Calculated properties

WC predicts that t-selenium has a theoretical smallest direct gap of 0.453 eV. In the lab, it shows a smallest direct gap of 1.95 eV (at an unstated temperature). DFT (PBEsol) predicts that Sr2OS [R-3m] has a theoretical smallest direct gap of 2.677 eV.